hybrid DFT (HSE06) predicts that Pt3In [Cmmm, #65] has a volume of 16.2 Å³ per atom. In experiments on Pt3In (Pm-3m), the volume is 15.86 Å³/atom (diffraction).